PBEsol predicts that ordered Rb0.5K0.5P3 (space group No. 97) has an atomic volume of 30.5 Å3/atom.
PBEsol predicts that Pr2Zr2O5S2 (space group I4/mmm) (+1.5% biaxial strain in the (001) plane) has an atomic volume of 17.3 Å3/atom.
As measured, AgZnF3 (Pm-3m) has a volume of 11.77 Å³/atom (diffraction). r2SCAN gives AgZnF3 (space group Pm-3m) an atomic volume of 12.7 Å3/atom.
PET-OMAD-S+D3(BJ) (machine-learned potential) predicts that InGaSeTe (space group R3m) has an atomic volume of 27.6 Å3/atom.
PET-OMat-S (machine-learned potential) gives Fe6NO (space group No. 148) an atomic volume of 13.2 Å3/atom.
TPSS predicts that WCo (space group Pm-3m) (remark: not the ground state) has an atomic volume of 13.3 Å3/atom.
HISS predicts that ordered Zn4Al0.5Ga0.5 (space group No. 12) ((001) in-plane biaxial strain of -1.5%) has an atomic volume of 15.2 Å3/atom.
r2SCAN predicts that MoCoNi2Si5 (space group No. 44) ((100) in-plane biaxial strain of -1%) has an atomic volume of 13.1 Å3/atom.
HSE06 gives CsTlIn2ICl3 (space group No. 1) (ordered P1 structure with 45% unlike-atom pairs) an atomic volume of 39.4 Å3/atom.
PBEsol predicts that YPtNi3Pd (space group Imma) has an atomic volume of 14.8 Å3/atom.
PBEsol gives ReSnTeS2Se (space group No. 8) ((010) in-plane biaxial strain of +1.5%) an atomic volume of 23.7 Å3/atom.
LDA predicts that NaCrTe2 (space group No. 164) has an atomic volume of 24.2 Å3/atom.
optB88-vdW predicts that Ca2Rh (space group No. 140) has an atomic volume of 25.3 Å3/atom.
MS-B86bl gives NbWMo6 (space group No. 123) an atomic volume of 15.8 Å3/atom.
r2SCAN gives Al4SnSb2Se (space group No. 121) an atomic volume of 28.2 Å3/atom.
PBEsol gives UFeGa5 (space group No. 123) an atomic volume of 16.6 Å3/atom.
vdW-DF3-opt2 predicts that Zr2I5F (space group No. 38) has an atomic volume of 36.7 Å3/atom.
r2SCAN predicts that HfV5 (space group No. 65) has an atomic volume of 14.7 Å3/atom.
PBEsol predicts that Pb3SnS4 (space group No. 15) (uniaxial [001] strain of -1%) has an atomic volume of 25.1 Å3/atom.
Measurements on C2N2Se3 (Pnma) at ambient pressure find a volume of 21.32 Å³/atom (125 K, diffraction). r2SCAN+D3(BJ) predicts that C2N2Se3 (space group Pnma) (at 2 GPa) has an atomic volume of 18.9 Å3/atom.
HSE06 predicts that Ag3Hg (space group No. 221) has an atomic volume of 18.6 Å3/atom.
r2SCAN+D3(BJ) predicts that LuVBiO (space group Pmma) has an atomic volume of 20.7 Å3/atom.
rev-vdW-DF2 predicts that Bi2AsSe2 (space group No. 12) (under 8 GPa) has an atomic volume of 24.1 Å3/atom.
PBEsol predicts that Ni3PdPt4Pb4 (space group No. 8) (remark: doubtful: it relaxed to a cell whose proportions differ from the given one's by over 8%) has an atomic volume of 17.3 Å3/atom.
rev-vdW-DF2 predicts that ordered TiSe0.25Te1.75 (space group No. 6) has an atomic volume of 26.8 Å3/atom.
In the lab, C10H18Br2N4S2Sn (P-1) at ambient pressure shows a volume of 11.75 Å³/atom (293 K, diffraction). rVV10 gives C10H18Br2N4S2Sn (space group No. 2) (under 1 GPa) an atomic volume of 10.5 Å3/atom.
r2SCAN gives Ta3Cr5 (space group Cmmm) (+1.5% uniaxial strain along [010]) an atomic volume of 13.9 Å3/atom.
HSE06 gives Hf3Ru4Zn (space group No. 166) ((0001) in-plane biaxial strain of +1%) an atomic volume of 16.1 Å3/atom.
GAM predicts that Sr2IrPt3Al4 (space group P-4m2) has an atomic volume of 19.8 Å3/atom.
r2SCAN predicts that Sr2OsBiO6 (space group No. 148) has an atomic volume of 14.6 Å3/atom.
r2SCAN predicts that Ti5Si (space group No. 155) (under 7.5 GPa) has an atomic volume of 15.4 Å3/atom.
When Fe2AlB2 (Cmmm) is measured, the volume is 9.28 Å³/atom (diffraction). MACE-MPA-0 (machine-learned potential) predicts that Fe2AlB2 (space group No. 65) has an atomic volume of 8.6 Å3/atom.